[GGA-PBEsol] sudburyite (PdSb) (space group P6_3/mmc), compare: mixture: volume calculated with the PBEsol functional = 20.16 Å^3/atom, PBEsol formation enthalpy ΔH_f at 0 K = -0.458 eV per atom [expt.: volume 20.10 Å³/atom (diffraction)]
[GGA-PBEsol] Co7Ge (space group Im-3m), compare: mixture: volume calculated with the PBEsol functional = 10.83 Å^3/atom, PBEsol formation enthalpy ΔH_f at 0 K = 0.034 eV per atom, PBEsol max. site moment = 1.72 Bohr magnetons
[GGA-PBEsol] ZrTa2ReOs2 (space group P4/mmm), compare: mixture: volume calculated with the PBEsol functional = 16.23 Å^3/atom, PBEsol formation enthalpy ΔH_f at 0 K = -0.387 eV per atom
[GGA-PBEsol] Ni2AlSi (space group P63/mmc), compare: mixture: volume calculated with the PBEsol functional = 11.96 Å^3/atom, PBEsol formation enthalpy ΔH_f at 0 K = -0.645 eV per atom
[GGA-PBEsol] LiTlO2 (space group I4_1/amd), compare: structure: volume calculated with the PBEsol functional = 11.93 Å^3/atom, PBEsol formation enthalpy ΔH_f at 0 K = -1.164 eV per atom
[GGA-PBEsol] LuAuGe (space group F-43m), compare: structure: volume calculated with the PBEsol functional = 21.41 Å^3/atom, PBEsol formation enthalpy ΔH_f at 0 K = -0.737 eV per atom [expt.: LuAuGe (P63mc): volume 19.68 Å³/atom (diffraction)]
[GGA-PBEsol] BaCuBi (space group P63/mmc), compare: mixture: volume calculated with the PBEsol functional = 29.65 Å^3/atom, PBEsol formation enthalpy ΔH_f at 0 K = -0.556 eV per atom [expt.: volume 30.43 Å³/atom (diffraction)]
[GGA-PBEsol] Ba2Cu3O4Br2 (space group I4/mmm), compare: mixture: volume calculated with the PBEsol functional = 20.13 Å^3/atom, PBEsol formation enthalpy ΔH_f at 0 K = -1.466 eV per atom, PBEsol max. site moment = 0.39 Bohr magnetons [expt.: volume 20.31 Å³/atom (diffraction)]
[GGA-PBEsol] IrTeBr (space group P6_3mc), compare: mixture: volume calculated with the PBEsol functional = 25.41 Å^3/atom, PBEsol formation enthalpy ΔH_f at 0 K = -0.200 eV per atom
[GGA-PBEsol] Rb2WSe4 (space group Pnma), compare: mixture: volume calculated with the PBEsol functional = 32.68 Å^3/atom, PBEsol formation enthalpy ΔH_f at 0 K = -0.781 eV per atom
[GGA-PBEsol] ThSnF6 (space group P3), compare: mixture: volume calculated with the PBEsol functional = 16.59 Å^3/atom, PBEsol formation enthalpy ΔH_f at 0 K = -3.390 eV per atom
[GGA-PBEsol] MoCoB (space group Pnma), compare: mixture: volume calculated with the PBEsol functional = 9.96 Å^3/atom, PBEsol formation enthalpy ΔH_f at 0 K = -0.513 eV per atom [expt.: volume 10.26 Å³/atom (diffraction)]
[GGA-PBEsol] LuPt2In (space group Fm-3m), compare: structure: volume calculated with the PBEsol functional = 18.23 Å^3/atom, PBEsol formation enthalpy ΔH_f at 0 K = -0.913 eV per atom
[GGA-PBEsol] LiCa2Tl (space group Fm-3m), compare: elements: volume calculated with the PBEsol functional = 27.56 Å^3/atom, PBEsol formation enthalpy ΔH_f at 0 K = -0.333 eV per atom
[GGA-PBEsol] NaLi2AlF6 (space group Pc), compare: mixture: volume calculated with the PBEsol functional = 10.09 Å^3/atom, PBEsol formation enthalpy ΔH_f at 0 K = -3.177 eV per atom
[GGA-PBEsol] Cs3SrBr5 (space group C2/c), compare: mixture: volume calculated with the PBEsol functional = 41.70 Å^3/atom, PBEsol formation enthalpy ΔH_f at 0 K = -1.918 eV per atom
[GGA-PBEsol] CaMnTc2O6 (space group R3), compare: mixture: volume calculated with the PBEsol functional = 11.10 Å^3/atom, PBEsol formation enthalpy ΔH_f at 0 K = -1.741 eV per atom, PBEsol max. site moment = 3.88 Bohr magnetons
[GGA-PBEsol] Li2Pd2Sn (space group R3m), compare: mixture: volume calculated with the PBEsol functional = 15.06 Å^3/atom, PBEsol formation enthalpy ΔH_f at 0 K = -0.575 eV per atom
[GGA-PBEsol] Sc3Pt2 (space group R-3), compare: structure: volume calculated with the PBEsol functional = 19.63 Å^3/atom, PBEsol formation enthalpy ΔH_f at 0 K = -1.016 eV per atom
[GGA-PBEsol] MnP-type NiSi (space group Pnma), compare: elements: volume calculated with the PBEsol functional = 11.80 Å^3/atom, PBEsol formation enthalpy ΔH_f at 0 K = -0.590 eV per atom [expt.: volume 12.15 Å³/atom (diffraction), formation enthalpy -20.6 kcal/mol (298 K)]
[GGA-PBEsol] Sr2Ac6O11 (space group R-3m), compare: mixture: volume calculated with the PBEsol functional = 17.84 Å^3/atom, PBEsol formation enthalpy ΔH_f at 0 K = -3.210 eV per atom
[GGA-PBEsol] CsSrBr3 (space group Pnma), compare: mixture: volume calculated with the PBEsol functional = 39.47 Å^3/atom, PBEsol formation enthalpy ΔH_f at 0 K = -2.018 eV per atom
[GGA-PBEsol] YTiB4 (space group P6/mmm), compare: mixture: volume calculated with the PBEsol functional = 9.95 Å^3/atom, PBEsol formation enthalpy ΔH_f at 0 K = -0.858 eV per atom
[GGA-PBEsol] ordered W0.5Mo0.5Te2 (space group Pmma), compare: mixture: volume calculated with the PBEsol functional = 24.77 Å^3/atom, PBEsol formation enthalpy ΔH_f at 0 K = -0.189 eV per atom